Relaxed structures from a DFT study of interstitial Au in CdS (P63mc)

They can include metastable forms and reference structures, such as a clean host or a free molecule. Learned potentials proposed many of the starting structures, and made any amorphous part.

A periodic cell (AuCd24S24, charge +1), relaxed in r2SCAN+rVV10 with forces of up to 0.14 eV/Å left:
49
Lattice="8.2872 0 -6.7361 -4.1436 7.1769 -6.7361 4.1436 7.1769 6.7361" pbc="T T T"
Cd 4.221 4.852 -10.089
Cd 2.087 8.384 -10.081
S 4.185 4.803 -7.566
S 1.988 8.304 -7.555
S 5.95 8.251 -7.646
Cd 7.48 10.02 -7.101
Cd 4.159 2.45 -6.699
Cd -1.989 5.925 -6.706
Cd 2.099 5.93 -6.721
Cd 6.275 5.917 -6.672
Cd -0.032 9.506 -6.678
Cd 3.965 9.553 -6.704
S 4.176 2.405 -4.179
S 8.282 2.412 -4.186
S 6.263 5.941 -4.165
S -1.984 5.954 -4.193
S 2.134 5.973 -4.189
S 4.176 9.564 -4.194
S 6.258 13.163 -4.152
S -0.017 9.588 -4.131
S 8.283 9.593 -4.114
Cd 2.067 8.385 -3.46
Cd 0.089 4.776 -3.35
Cd -2.109 8.342 -3.446
Cd 6.199 8.305 -3.365
Cd 2.156 1.188 -3.313
Cd 4.183 4.775 -3.319
Cd 8.348 4.783 -3.325
Cd 4.199 11.942 -3.344
S 2.481 8.134 -0.951
S -0.045 12.229 -0.908
S 2.069 1.142 -0.789
S 4.235 4.693 -0.792
S 0.032 4.76 -0.823
S 8.327 4.752 -0.799
S 6.341 8.335 -0.845
S 10.367 8.436 -0.767
S 4.184 11.902 -0.817
Cd 0.039 2.384 0.033
Cd 2.14 5.804 0.025
Cd 6.257 5.966 0.017
Cd 10.271 6.09 0.081
Cd 4.337 9.55 0.056
Au 1.246 8.855 0.824
S 6.303 5.991 2.545
S 2.097 5.989 2.552
S 4.232 9.559 2.585
Cd 4.211 4.843 3.282
Cd 2.209 8.342 3.501

A periodic cell (AuCd24S24, charge -1), relaxed in r2SCAN+rVV10:
49
Lattice="8.2872 0 -6.7361 -4.1436 7.1769 -6.7361 4.1436 7.1769 6.7361" pbc="T T T"
Cd 6.168 8.464 -10.147
S 4.063 4.731 -7.682
S 6.198 8.317 -7.622
S 2.059 8.328 -7.532
Cd 6.167 5.89 -6.913
Cd 2.036 5.924 -6.758
Cd -2.167 6.105 -6.832
Cd 4.195 2.45 -6.602
Cd 4.155 9.386 -6.608
S 6.098 5.906 -4.417
S 8.269 9.701 -4.409
S -2.12 6.089 -4.276
S -0.01 9.565 -4.277
S 2.014 5.951 -4.226
S 6.172 13.248 -4.17
S 4.183 2.435 -4.053
S 8.307 2.609 -4.128
S 4.179 9.525 -4.075
Cd 6.298 8.311 -3.578
Cd 8.26 12.016 -3.482
Cd -0.1 4.811 -3.419
Cd 2.036 8.347 -3.442
Cd 6.304 1.288 -3.34
Cd 4.108 4.835 -3.346
Cd 8.242 5.061 -3.251
Cd 4.197 11.944 -3.302
Cd 10.061 8.292 -3.192
Au 7.855 7.378 -1.675
S 2.053 1.258 -1.03
S 0.032 4.825 -0.894
S 1.996 8.395 -0.924
S -0.108 12.051 -0.862
S 4.131 4.811 -0.825
S 4.049 11.986 -0.775
S 8.252 4.579 -0.667
S 10.493 8.476 -0.622
Cd -0.058 9.635 -0.164
Cd 4.096 2.376 -0.099
Cd 2.062 6.04 -0.032
Cd 10.229 6.024 0.02
Cd 0.16 2.491 0.076
Cd 6.181 5.889 0.144
S 6.046 8.463 0.064
Cd 3.867 9.66 0.165
S 2.116 5.991 2.464
S 6.233 5.892 2.683
S 3.832 9.579 2.71
Cd 6.086 8.427 3.005
Cd 4.106 4.757 3.352

A periodic cell (AuCd24S24, charge +1), relaxed in HSE06:
49
Lattice="8.2872 0 -6.7361 -4.1436 7.1769 -6.7361 4.1436 7.1769 6.7361" pbc="T T T"
Cd 2.225 8.27 -10.281
Cd 4.119 4.766 -10.012
Cd 6.122 8.341 -9.851
S 2.242 8.31 -7.72
S 4.102 4.81 -7.477
S 6.188 8.386 -7.383
Cd 8.225 2.409 -6.763
Cd 1.967 5.986 -6.767
Cd 4.136 2.435 -6.675
Cd 6.199 5.976 -6.691
Cd 8.292 9.579 -6.681
Cd 6.173 13.113 -6.722
Cd 4.124 9.602 -6.624
Au -1.035 8.978 -5.805
S 8.348 2.423 -4.225
S 1.964 6.033 -4.247
S 6.279 6.062 -4.172
S 6.181 13.067 -4.194
S -2.134 6.005 -4.111
S 4.122 9.571 -4.116
S 8.298 9.59 -4.145
S 4.214 2.476 -4.043
S -0.021 9.601 -3.856
Cd 4.117 5.041 -3.53
Cd -0.048 4.807 -3.337
Cd 8.279 4.779 -3.326
Cd 2.095 8.348 -3.286
Cd 6.233 8.439 -3.293
Cd 10.333 8.384 -3.291
Cd 4.081 11.968 -3.321
Cd 4.47 2.622 -1.239
S 4.112 5.02 -0.969
S 1.945 1.108 -0.945
S -0.035 4.788 -0.813
S 8.237 4.768 -0.804
S 2.046 8.355 -0.765
S -0.04 11.955 -0.793
S 4.061 11.956 -0.798
S 6.211 8.441 -0.746
S 10.298 8.353 -0.749
Cd 6.221 6.03 -0.008
Cd 4.09 9.569 0.041
Cd 1.997 5.972 0.072
Cd 2.005 13.098 0.093
S 6.197 5.998 2.523
S 2.041 6.01 2.586
S 4.101 9.597 2.58
Cd 6.211 8.41 3.163
Cd 4.118 4.895 3.419

A periodic cell (AuCd24S24, net moment 1 μB), relaxed in HSE06:
49
Lattice="8.2872 0 -6.7361 -4.1436 7.1769 -6.7361 4.1436 7.1769 6.7361" pbc="T T T"
Au 4.141 7.175 -11.793
S 4.127 4.786 -7.566
S 2.077 8.371 -7.566
S 6.202 8.351 -7.569
Cd 2.036 5.968 -6.776
Cd 6.224 5.952 -6.771
Cd 4.146 9.586 -6.774
Cd 8.289 2.349 -6.724
Cd 6.236 13.173 -6.724
S 4.159 2.406 -4.243
S 2.123 5.965 -4.234
S 6.229 6.036 -4.231
S 0.007 9.564 -4.246
S 4.112 9.563 -4.231
S 8.289 9.578 -4.244
S 8.303 2.554 -4.109
S -1.928 5.907 -4.11
S 6.103 13.102 -4.107
Cd 6.199 1.237 -3.35
Cd 4.199 4.792 -3.403
Cd 2.059 8.346 -3.405
Cd -2.033 8.391 -3.356
Cd 6.203 8.422 -3.401
Cd 8.308 11.928 -3.35
Cd 0.16 4.694 -3.323
Cd 8.312 4.968 -3.318
Cd 4.007 11.901 -3.323
S 2.099 1.196 -0.895
S 4.154 4.78 -0.87
S 2.058 8.344 -0.871
S 6.192 8.381 -0.869
S 10.326 8.39 -0.893
S -0.021 11.913 -0.896
S 0.016 4.74 -0.809
S 8.299 4.819 -0.804
S 4.09 11.95 -0.807
Cd 4.141 2.39 -0.043
Cd 2.081 5.958 -0.028
Cd 6.204 5.995 -0.03
Cd -0.006 9.545 -0.042
Cd 4.113 9.55 -0.028
Cd 8.269 9.562 -0.041
Cd 2.023 13.157 0.012
S 2.096 6.037 2.498
S 6.177 5.971 2.498
S 4.191 9.539 2.498
Cd 4.113 4.773 3.323
Cd 6.259 8.348 3.325
Cd 2.092 8.422 3.326

A periodic cell (AuCd24S24, charge -1), relaxed in HSE06:
49
Lattice="8.2872 0 -6.7361 -4.1436 7.1769 -6.7361 4.1436 7.1769 6.7361" pbc="T T T"
Au 4.162 7.186 -11.823
Cd 4.157 4.846 -10.115
Cd 6.185 8.349 -10.108
Cd 2.133 8.365 -10.118
S 4.128 4.804 -7.559
S 6.191 8.347 -7.555
S 2.094 8.367 -7.561
Cd 6.237 5.948 -6.758
Cd 2.028 5.965 -6.759
Cd 8.265 9.539 -6.761
Cd 4.144 9.606 -6.759
Cd 8.301 2.324 -6.632
Cd -2.148 5.986 -6.626
Cd 6.28 13.203 -6.62
S 4.2 2.394 -4.234
S 2.159 5.932 -4.209
S 6.234 6.089 -4.208
S -0.023 9.532 -4.239
S 4.057 9.546 -4.207
S 8.277 9.62 -4.226
S 8.308 2.672 -4.007
S -1.823 5.845 -4
S 5.99 13.044 -4.002
Cd 4.248 4.775 -3.387
Cd 2.016 8.308 -3.384
Cd 6.186 8.475 -3.385
Cd 0.218 4.643 -3.25
Cd 8.312 5.04 -3.244
Cd 3.935 11.871 -3.248
S 2.125 1.197 -0.893
S 10.318 8.412 -0.89
S -0.026 11.886 -0.893
S 4.177 4.781 -0.849
S 2.054 8.331 -0.845
S 6.189 8.393 -0.847
S 0.044 4.715 -0.734
S 8.327 4.861 -0.729
S 4.055 11.943 -0.731
Cd 4.158 2.375 -0.039
Cd 2.101 5.948 0.013
Cd 6.219 6.008 0.01
Cd 4.105 9.544 0.015
Cd 8.279 9.584 -0.034
S 6.124 5.94 2.527
S 2.096 6.086 2.528
S 4.237 9.503 2.53
Cd 4.057 4.736 3.345
Cd 6.314 8.314 3.344
Cd 2.088 8.477 3.347

A periodic cell (AuCd24S24, charge +3), relaxed in HSE06:
49
Lattice="8.2872 0 -6.7361 -4.1436 7.1769 -6.7361 4.1436 7.1769 6.7361" pbc="T T T"
Au 4.307 7.198 -10.927
S 4.128 4.785 -7.522
S 2.048 8.398 -7.514
S 6.211 8.399 -7.542
Cd 6.211 5.993 -6.761
Cd 2.066 6 -6.723
Cd 4.134 9.586 -6.744
S -2.059 5.887 -4.262
S 8.208 2.402 -4.225
S 4.028 2.483 -4.224
S 6.18 5.966 -4.238
S 2.033 6.054 -4.207
S 8.285 9.461 -4.233
S 4.2 9.609 -4.223
S 0.137 9.671 -4.239
S 6.266 13.255 -4.228
Cd 4.099 4.857 -3.351
Cd 6.191 8.322 -3.357
Cd 2.019 1.23 -3.344
Cd 0.138 4.714 -3.278
Cd 8.256 4.954 -3.298
Cd 2.146 8.413 -3.336
Cd 4.081 11.928 -3.327
Cd 5.931 1.336 -3.224
Cd -1.826 8.675 -3.237
Cd 8.204 11.669 -3.226
S 2.054 1.209 -0.814
S 0.007 4.821 -0.798
S 4.132 4.813 -0.836
S 8.266 4.8 -0.81
S 2.076 8.399 -0.829
S 6.199 8.373 -0.844
S 10.335 8.392 -0.831
S -0.003 11.974 -0.834
S 4.179 11.961 -0.84
Cd -0.026 2.422 -0.083
Cd 10.345 5.993 -0.083
Cd 2.102 13.147 -0.116
Cd 4.103 2.437 -0.027
Cd 2.09 6.024 0.007
Cd 6.185 6.005 0
Cd 8.254 9.548 -0.006
Cd 0.019 9.588 -0.015
Cd 4.15 9.566 0.001
S 2.086 5.942 2.537
S 6.279 6.04 2.532
S 4.11 9.582 2.53
Cd 4.203 4.866 3.376
Cd 2.093 8.333 3.38

A periodic cell (AuCd24S24, charge +3), relaxed in HSE06 with forces of up to 0.13 eV/Å left:
49
Lattice="8.2872 0 -6.7361 -4.1436 7.1769 -6.7361 4.1436 7.1769 6.7361" pbc="T T T"
Au 4.342 7.12 -10.939
S 4.127 4.785 -7.523
S 2.044 8.402 -7.51
S 6.218 8.403 -7.528
Cd 6.21 5.994 -6.772
Cd 2.069 6.009 -6.725
Cd 4.133 9.591 -6.739
S -1.986 5.907 -4.271
S 8.183 2.359 -4.218
S 4.013 2.487 -4.221
S 6.198 5.95 -4.242
S 2.056 6.05 -4.204
S 8.284 9.478 -4.234
S 4.197 9.597 -4.217
S 0.116 9.666 -4.234
S 6.228 13.289 -4.231
Cd 4.107 4.863 -3.355
Cd 6.198 8.319 -3.372
Cd 2.013 1.226 -3.344
Cd 0.172 4.716 -3.27
Cd 8.271 4.928 -3.3
Cd 2.142 8.418 -3.347
Cd 4.062 11.918 -3.323
Cd 5.944 1.348 -3.225
Cd -1.868 8.704 -3.226
Cd 8.136 11.692 -3.233
S 6.204 8.37 -0.852
S 2.05 1.217 -0.819
S 0.01 4.809 -0.791
S 4.133 4.819 -0.838
S 8.267 4.794 -0.815
S 2.081 8.393 -0.832
S 10.329 8.394 -0.843
S -0.005 11.981 -0.835
S 4.187 11.953 -0.838
Cd -0.032 2.414 -0.052
Cd 10.348 5.999 -0.073
Cd 2.11 13.151 -0.137
Cd 4.108 2.444 -0.017
Cd 2.089 6.021 0.013
Cd 6.2 6.002 0.006
Cd 0.03 9.599 -0.018
Cd 4.157 9.565 0
Cd 8.262 9.552 0.002
S 2.08 5.957 2.538
S 6.263 6.039 2.533
S 4.106 9.588 2.528
Cd 4.194 4.861 3.377
Cd 2.082 8.34 3.374

A periodic cell (AuCd24S24, charge +2, net moment 1 μB), relaxed in HSE06 with forces of up to 0.18 eV/Å left:
49
Lattice="8.2872 0 -6.7361 -4.1436 7.1769 -6.7361 4.1436 7.1769 6.7361" pbc="T T T"
Au 4.339 7.188 -10.937
S 4.127 4.784 -7.519
S 2.044 8.395 -7.516
S 6.211 8.399 -7.529
Cd 6.21 5.988 -6.761
Cd 2.063 6 -6.724
Cd 4.124 9.588 -6.745
S -2.031 5.877 -4.266
S 8.199 2.409 -4.216
S 4.025 2.48 -4.22
S 6.187 5.968 -4.234
S 2.045 6.052 -4.204
S 8.287 9.472 -4.228
S 4.199 9.611 -4.221
S 0.125 9.664 -4.242
S 6.258 13.26 -4.228
Cd 4.108 4.853 -3.355
Cd 6.192 8.33 -3.361
Cd 2.019 1.226 -3.344
Cd 0.157 4.71 -3.276
Cd 8.265 4.948 -3.299
Cd 2.147 8.416 -3.344
Cd 4.082 11.937 -3.328
Cd 5.951 1.343 -3.233
Cd -1.84 8.693 -3.221
Cd 8.183 11.687 -3.229
S 2.048 1.207 -0.813
S 0.006 4.815 -0.795
S 4.129 4.813 -0.836
S 8.265 4.796 -0.81
S 2.074 8.395 -0.83
S 6.2 8.374 -0.844
S 10.335 8.39 -0.83
S -0.01 11.969 -0.839
S 4.179 11.958 -0.838
Cd -0.032 2.42 -0.068
Cd 10.342 5.992 -0.082
Cd 2.095 13.141 -0.129
Cd 4.099 2.434 -0.036
Cd 2.085 6.019 0.007
Cd 6.185 6.002 -0.003
Cd 8.257 9.546 -0.005
Cd 0.023 9.59 -0.012
Cd 4.147 9.564 -0.004
S 2.085 5.954 2.54
S 6.27 6.038 2.532
S 4.109 9.582 2.529
Cd 4.2 4.864 3.37
Cd 2.093 8.341 3.382

A periodic cell (AuCd24S24, charge +2, net moment 1 μB), relaxed in DD-RSH-CAM with forces of up to 0.19 eV/Å left:
49
Lattice="8.2872 0 -6.7361 -4.1436 7.1769 -6.7361 4.1436 7.1769 6.7361" pbc="T T T"
Au 4.334 7.182 -10.964
S 4.129 4.785 -7.52
S 2.044 8.394 -7.518
S 6.209 8.399 -7.532
Cd 6.21 5.99 -6.761
Cd 2.066 6.002 -6.724
Cd 4.123 9.587 -6.745
S -2.025 5.885 -4.261
S 8.202 2.406 -4.21
S 4.018 2.482 -4.218
S 6.186 5.965 -4.235
S 2.042 6.054 -4.204
S 8.29 9.468 -4.228
S 4.202 9.612 -4.221
S 0.127 9.664 -4.242
S 6.261 13.263 -4.225
Cd 4.104 4.856 -3.356
Cd 6.193 8.328 -3.362
Cd 2.016 1.226 -3.34
Cd 0.157 4.707 -3.276
Cd 8.264 4.942 -3.301
Cd 2.149 8.419 -3.345
Cd 4.084 11.937 -3.328
Cd 5.951 1.35 -3.237
Cd -1.847 8.7 -3.225
Cd 8.175 11.684 -3.229
S 2.046 1.206 -0.806
S 0.008 4.818 -0.794
S 4.128 4.814 -0.837
S 8.263 4.795 -0.809
S 2.075 8.396 -0.83
S 6.201 8.373 -0.845
S 10.336 8.391 -0.825
S -0.009 11.969 -0.834
S 4.184 11.955 -0.837
Cd -0.033 2.427 -0.066
Cd 10.339 5.991 -0.085
Cd 2.101 13.137 -0.135
Cd 4.101 2.435 -0.036
Cd 2.087 6.021 0.009
Cd 6.184 6.001 -0.002
Cd 8.256 9.547 -0.004
Cd 0.022 9.588 -0.013
Cd 4.148 9.562 -0.003
S 2.086 5.95 2.544
S 6.273 6.039 2.534
S 4.107 9.579 2.532
Cd 4.203 4.864 3.372
Cd 2.093 8.336 3.385

A periodic cell (AuCd24S24, charge +1), relaxed in DD-RSH-CAM with forces of up to 0.12 eV/Å left:
49
Lattice="8.2872 0 -6.7361 -4.1436 7.1769 -6.7361 4.1436 7.1769 6.7361" pbc="T T T"
Cd 2.228 8.269 -10.285
Cd 4.121 4.767 -10.012
Cd 6.126 8.344 -9.84
S 2.236 8.312 -7.722
S 4.102 4.81 -7.475
S 6.187 8.386 -7.371
Cd 8.229 2.406 -6.769
Cd 1.966 5.987 -6.769
Cd 4.137 2.436 -6.67
Cd 6.201 5.974 -6.691
Cd 8.294 9.58 -6.682
Cd 6.172 13.112 -6.722
Cd 4.12 9.601 -6.622
Au -1.037 8.976 -5.799
S 8.356 2.421 -4.231
S 1.961 6.034 -4.249
S 6.28 6.062 -4.171
S 6.181 13.064 -4.193
S -2.134 6.012 -4.114
S 4.122 9.57 -4.113
S 8.299 9.591 -4.145
S 4.217 2.477 -4.039
S -0.021 9.602 -3.85
Cd 4.115 5.042 -3.532
Cd -0.051 4.809 -3.338
Cd 8.281 4.776 -3.327
Cd 2.093 8.349 -3.285
Cd 6.234 8.44 -3.291
Cd 10.333 8.384 -3.29
Cd 4.08 11.967 -3.321
Cd 4.458 2.615 -1.248
S 1.957 1.113 -0.954
S 4.11 5.014 -0.969
S -0.034 4.786 -0.814
S 8.236 4.767 -0.805
S 2.047 8.354 -0.764
S -0.04 11.956 -0.793
S 4.059 11.957 -0.798
S 6.212 8.442 -0.742
S 10.297 8.353 -0.747
Cd 6.219 6.028 -0.01
Cd 4.089 9.57 0.041
Cd 1.997 5.972 0.073
Cd 2.004 13.103 0.088
S 6.198 5.997 2.52
S 2.041 6.01 2.587
S 4.099 9.598 2.579
Cd 6.209 8.409 3.158
Cd 4.119 4.894 3.419

A periodic cell (AuCd24S24, net moment 1 μB), relaxed in DD-RSH-CAM:
49
Lattice="8.2872 0 -6.7361 -4.1436 7.1769 -6.7361 4.1436 7.1769 6.7361" pbc="T T T"
Au 4.142 7.176 -11.803
S 4.127 4.785 -7.564
S 2.077 8.372 -7.563
S 6.203 8.351 -7.567
Cd 2.037 5.968 -6.775
Cd 6.223 5.952 -6.77
Cd 4.146 9.585 -6.773
Cd 8.289 2.361 -6.727
Cd 6.226 13.168 -6.726
S 4.157 2.407 -4.244
S 2.122 5.964 -4.234
S 6.23 6.036 -4.23
S 0.009 9.565 -4.247
S 4.111 9.564 -4.231
S 8.289 9.575 -4.244
S 8.303 2.548 -4.109
S -1.934 5.91 -4.11
S 6.108 13.104 -4.107
Cd 4.2 4.793 -3.404
Cd 2.059 8.345 -3.406
Cd -2.029 8.394 -3.353
Cd 6.202 8.422 -3.402
Cd 6.195 1.239 -3.347
Cd 0.156 4.697 -3.326
Cd 8.312 4.964 -3.321
Cd 4.01 11.903 -3.326
Cd 8.307 11.924 -3.347
S 2.095 1.194 -0.891
S 4.155 4.779 -0.871
S 2.057 8.344 -0.872
S 6.193 8.382 -0.87
S 10.33 8.387 -0.889
S -0.021 11.917 -0.891
S 0.017 4.749 -0.812
S 8.291 4.816 -0.807
S 4.096 11.945 -0.81
Cd 4.14 2.39 -0.043
Cd 2.083 5.96 -0.027
Cd 6.202 5.996 -0.029
Cd -0.006 9.546 -0.043
Cd 4.113 9.547 -0.028
Cd 8.27 9.56 -0.041
Cd 2.033 13.151 0.009
S 2.096 6.038 2.498
S 6.176 5.97 2.498
S 4.192 9.539 2.499
Cd 4.112 4.774 3.325
Cd 6.258 8.347 3.326
Cd 2.093 8.422 3.328

A periodic cell (AuCd24S24, charge -1), relaxed in DD-RSH-CAM:
49
Lattice="8.2872 0 -6.7361 -4.1436 7.1769 -6.7361 4.1436 7.1769 6.7361" pbc="T T T"
Au 4.162 7.186 -11.826
Cd 4.156 4.843 -10.112
Cd 2.129 8.367 -10.115
Cd 6.188 8.351 -10.105
S 4.128 4.804 -7.558
S 6.191 8.347 -7.553
S 2.094 8.368 -7.559
Cd 6.237 5.947 -6.759
Cd 2.028 5.966 -6.76
Cd 8.265 9.539 -6.762
Cd 4.145 9.607 -6.76
Cd 8.301 2.328 -6.632
Cd -2.144 5.984 -6.626
Cd 6.276 13.201 -6.62
S 4.199 2.394 -4.235
S 2.161 5.93 -4.21
S 6.235 6.092 -4.21
S -0.023 9.532 -4.24
S 4.054 9.546 -4.208
S 8.277 9.62 -4.227
S 8.308 2.67 -4.006
S -1.825 5.847 -3.999
S 5.992 13.045 -4.001
Cd 4.25 4.776 -3.388
Cd 2.015 8.305 -3.384
Cd 6.184 8.477 -3.386
Cd 0.218 4.643 -3.251
Cd 8.313 5.041 -3.245
Cd 3.934 11.87 -3.249
S 2.122 1.196 -0.891
S 10.32 8.41 -0.888
S -0.025 11.888 -0.891
S 4.177 4.781 -0.849
S 2.054 8.33 -0.846
S 6.189 8.394 -0.848
S 0.045 4.718 -0.734
S 8.324 4.86 -0.73
S 4.057 11.941 -0.732
Cd 4.158 2.376 -0.04
Cd 2.102 5.949 0.013
Cd 6.218 6.009 0.01
Cd 4.105 9.543 0.015
Cd 8.278 9.584 -0.036
S 6.122 5.939 2.527
S 2.096 6.089 2.528
S 4.24 9.502 2.53
Cd 4.055 4.737 3.344
Cd 6.315 8.312 3.344
Cd 2.089 8.479 3.347

A periodic cell (AuCd24S24, charge +3), relaxed in DD-RSH-CAM:
49
Lattice="8.2872 0 -6.7361 -4.1436 7.1769 -6.7361 4.1436 7.1769 6.7361" pbc="T T T"
Au 4.296 7.202 -10.961
S 4.131 4.786 -7.526
S 2.049 8.398 -7.519
S 6.211 8.4 -7.546
Cd 6.212 5.996 -6.761
Cd 2.071 6.002 -6.722
Cd 4.135 9.585 -6.746
S -2.058 5.896 -4.251
S 8.214 2.406 -4.218
S 4.021 2.484 -4.223
S 6.177 5.964 -4.238
S 2.027 6.056 -4.206
S 8.286 9.455 -4.233
S 4.202 9.609 -4.225
S 0.14 9.672 -4.239
S 6.267 13.25 -4.224
Cd 4.094 4.859 -3.353
Cd 6.19 8.319 -3.357
Cd 2.015 1.229 -3.337
Cd 0.129 4.714 -3.281
Cd 8.252 4.948 -3.301
Cd 2.146 8.414 -3.336
Cd 4.081 11.927 -3.326
Cd 5.93 1.34 -3.23
Cd -1.828 8.667 -3.243
Cd 8.207 11.668 -3.231
S 2.052 1.207 -0.804
S 0.009 4.826 -0.798
S 4.132 4.814 -0.837
S 8.265 4.799 -0.81
S 2.078 8.4 -0.828
S 6.201 8.372 -0.845
S 10.337 8.393 -0.824
S 0 11.976 -0.826
S 4.185 11.959 -0.839
Cd -0.025 2.433 -0.083
Cd 10.343 5.992 -0.086
Cd 2.111 13.144 -0.113
Cd 4.106 2.439 -0.029
Cd 2.093 6.027 0.009
Cd 6.185 6.005 0
Cd 0.019 9.587 -0.015
Cd 4.153 9.565 0.004
Cd 8.253 9.551 -0.006
S 2.087 5.936 2.541
S 6.281 6.041 2.535
S 4.107 9.579 2.534
Cd 4.206 4.864 3.38
Cd 2.092 8.327 3.383

A periodic cell (AuCd24S24, charge +3), relaxed in DD-RSH-CAM with forces of up to 0.14 eV/Å left:
49
Lattice="8.2872 0 -6.7361 -4.1436 7.1769 -6.7361 4.1436 7.1769 6.7361" pbc="T T T"
Au 4.328 7.13 -10.964
S 4.131 4.784 -7.528
S 2.046 8.401 -7.517
S 6.219 8.403 -7.533
Cd 6.211 5.998 -6.771
Cd 2.074 6.011 -6.727
Cd 4.133 9.59 -6.741
S -1.989 5.915 -4.263
S 8.186 2.371 -4.216
S 4.007 2.487 -4.22
S 6.195 5.95 -4.243
S 2.053 6.05 -4.206
S 8.285 9.473 -4.233
S 4.199 9.597 -4.218
S 0.118 9.664 -4.233
S 6.227 13.278 -4.23
Cd 4.103 4.863 -3.356
Cd 6.196 8.318 -3.374
Cd 2.011 1.223 -3.336
Cd 0.163 4.721 -3.278
Cd 8.266 4.917 -3.305
Cd 2.143 8.418 -3.348
Cd 4.068 11.919 -3.325
Cd 5.947 1.346 -3.235
Cd -1.872 8.697 -3.234
Cd 8.138 11.695 -3.24
S 6.204 8.367 -0.852
S 2.049 1.218 -0.81
S 0.012 4.816 -0.795
S 4.132 4.82 -0.838
S 8.263 4.793 -0.816
S 2.084 8.393 -0.831
S 10.33 8.394 -0.836
S -0.002 11.981 -0.828
S 4.193 11.952 -0.837
Cd -0.03 2.424 -0.05
Cd 10.344 5.994 -0.075
Cd 2.118 13.148 -0.133
Cd 4.115 2.443 -0.015
Cd 2.09 6.023 0.02
Cd 6.202 6.001 0.013
Cd 0.029 9.598 -0.017
Cd 4.159 9.568 0.005
Cd 8.264 9.556 0.004
S 2.078 5.953 2.544
S 6.262 6.038 2.538
S 4.103 9.586 2.532
Cd 4.195 4.857 3.382
Cd 2.08 8.335 3.38
